Simulation summary

Compound	Space group	System	Functional	Remark	Result	expt.
AsBrZr	-	two-dimensional structure, uniaxial strain ε_yy = +2.4%, y in-plane and ⊥ shortest lattice vector	DFT-LDA	-	E_strained − E_unstrained 3.729 meV atom⁻¹; 2D uniaxial stress σ (positive in tension) 1.261 N/m	-
monoclinic Al8Cd2NiPt	P2/m, No. 10	+1.5% equibiaxial strain in (001)	DFT (PBEsol)	-	length of lattice vector a 7.416 angstrom; unit-cell parameter b 4.244 angstrom; c 7.426 angstrom; calculated density 5.243 g/cc; avg. NN distance r_NN 2.480 angstrom; shortest Pt–neighbor distance in the first coordination shell 2.461 angstrom	-
SnSiSSe3	-	sheet, +2.4% biaxial strain in its plane	HSE06 hybrid DFT	doubtful	E_vac − E_VBM 6.34 eV	-
rutile O2W	P42/mnm, No. 136	-	DFT (PBE)	-	electronic density of states near the Fermi level (within about 0.2 eV) 0.264 states/eV per atom	-
R8 Sn	R-3	at 2.5 GPa	DFT (PBE)	-	electronic density of states near the Fermi level (within about 0.2 eV) 0.216 states/eV per atom	-
tetragonal CrN2Nb	P4/mmm, No. 123	+1.6% strain along the [001] axis, no transverse cell relaxation	DFT (PBEsol)	-	computed band gap 0.00 eV	-
4H diamond (C)	P63/mmc	-	LAK	-	atomic volume 5.7 Å^3/atom	C (Fd-3m): volume 5.67 Å³/atom (diffraction)
monoclinic HfN7Ti6	C2/m, No. 12	uniaxial strain ε = -0.8% along [001]	GFN1-xTB (tight binding)	-	E_strained − E_unstrained 0.427 meV atom⁻¹; uniaxial stress (tension positive) -2.176 GPa	-
tetragonal Ba2O6TiZr	P4/mmm, No. 123	uniaxial strain ε = +1.6% along [001]	PET-OMAD-S (machine-learned potential)	-	atomic volume 13.7 Å^3/atom	-
cubic PbZrO3	Pm-3m	-	CHGNet 0.3.0 (machine-learned potential)	-	min. optical phonon freq. at Γ (imag. as negative) -127.5 cm-1	-
half-Heusler BiCoZr	-	-	GLLB-SC	-	average electron effective mass 1.24 m_e	-
rhombohedral AlGd2MnO6	R-3, No. 148	-	DFT (PBE)	-	calculated density 7.337 g/cc; avg. NN distance r_NN 1.997 angstrom; length of lattice vector a 5.454 angstrom; c 12.98 angstrom; mean bond length between the Gd site and its 3 nearest neighbours 2.284 angstrom	-
orthorhombic Al2Co4NbTi	Pmm2, No. 25	uniaxial strain ε = -1% along [001]	PET-OMat-S (machine-learned potential)	-	atomic volume 13.0 Å^3/atom	-
orthorhombic MgPb2S2Se	Imm2, No. 44	-3% equibiaxial strain in (001)	DFT (PBEsol)	-	E_strained − E_unstrained 16.10 meV atom⁻¹; average in-plane stress (tensile positive) -3.668 GPa	-
trigonal Pb2Se3Sn	P-3m1, No. 164	-	RPBE	-	G_H 26.47 GPa; Young's modulus (Voigt–Reuss–Hill average) 66.16 GPa; elastic tensor component C11 78.16 GPa; elastic tensor component C12 23.11 GPa; elastic tensor component C13 31.55 GPa	-
WC-type CTa	-	external pressure of 3 GPa	DFT (PBE)	-	electronic density of states near the Fermi level (within about 0.2 eV) 0.799 states/eV per atom; mean Fermi velocity ⟨v_F⟩ 3.773 10⁵ m/s	-
BiGaO3	R-3c	-	SevenNet-0 (machine-learned potential)	-	ΔH_f -1.49 eV/atom	-
orthorhombic NbSi2Zr	Pmmm, No. 47	-	DFT (PBEsol)	-	ΔH_f -0.50 eV/atom	-
rhombohedral Bi2S3Sb2Se3	R3m, No. 160	uniaxial strain ε = +1% along [1-100]	r2SCAN+D3(BJ)	-	computed band gap 0.49 eV	-
HgBa2CoO4	P4/mmm	+1.5% uniaxial strain along [100]	DFT (PBEsol)	-	c 9.878 angstrom; calculated density 7.068 g/cc; avg. NN distance r_NN 2.146 angstrom; shortest Co–neighbor distance in the first coordination shell 1.868 angstrom; longest Co bond length in the first coordination shell 1.904 angstrom; strain averaged over the two transverse directions -0.396 %	-
monoclinic PbSi2	C2/m, No. 12	-1.6% equibiaxial strain in (001)	DFT (PBE)	-	atomic volume 26.0 Å^3/atom	-
orthorhombic Br3ClK4	Cmmm, No. 65	-	DFT (PBE)	-	ΔH_f -1.81 eV/atom	-
Sn3GeS4	Cm	-	rev-vdW-DF2	-	computed band gap 0.66 eV	Ge0.25Sn0.75S (Pnma): band gap 1.27 eV (nanostructure, diffuse reflectance)
ScInN2	R-3m	at 4 GPa	DFT (PBE)	-	length of lattice vector a 3.260 angstrom; c 15.63 angstrom; calculated density 6.503 g/cc; avg. NN distance r_NN 2.270 angstrom; shortest Sc–neighbor distance in the first coordination shell 2.249 angstrom; longest Sc bond length in the first coordination shell 2.249 angstrom	-
orthorhombic N2VW	Imm2, No. 44	+2.4% strain along the [001] axis, no transverse cell relaxation	DFT (PBE)	-	avg. NN distance r_NN 2.143 angstrom; shortest V–neighbor distance in the first coordination shell 2.149 angstrom; longest V bond length in the first coordination shell 2.153 angstrom	-
monoclinic Hf4Se5Te3	Cm, No. 8	46% unlike-species pairs, Cm ordering	optB88-vdW	doubtful: it includes the strain energy of another functional's geometry	ΔH_f -1.25 eV/atom	-
W2SSe3	P-3m1	P-3m1 order with 5% unlike pairs	PET-OMat-S (machine-learned potential)	doubtful: it includes the strain energy of another functional's geometry	ΔH_f -0.60 eV/atom	-
rutile-type H2Mg	-	-	PBE0+D3(BJ)	-	computed smallest valence-to-conduction band gap at the same k-point 6.521 eV	-
trigonal CuF6SrV	P-31c, No. 163	-	PBE+U	-	atomic volume 15.4 Å^3/atom	-
rhombohedral MgO4Zn3	R3m, No. 160	-1.5% equibiaxial strain in (10-10)	DFT (PBE)	-	c 31.47 angstrom; calculated density 4.858 g/cc; avg. NN distance r_NN 1.987 angstrom; shortest Mg–neighbor distance in the first coordination shell 1.977 angstrom; longest Mg bond length in the first coordination shell 1.983 angstrom; ε_⊥ (normal to the (10-10) plane) 1.537 %	-
rhombohedral Cd5S2SeTe2	R3m, No. 160	+1% equibiaxial strain in (0001)	MACE-MPA-0 (machine-learned potential)	-	E_strained − E_unstrained 1.438 meV atom⁻¹; average in-plane stress (tensile positive) 0.723 GPa	-
CdAl2SnO6	P-3m1	-	r2SCAN+D3(BJ)	-	ΔH_f -2.30 eV/atom	-